Formula; Space group; measured; Functional; Cell volume per atom [Å3/atom]
PrAlO3; R-3c; volume = 10.78 Å³/atom (diffraction); vdW-DF-cx; 11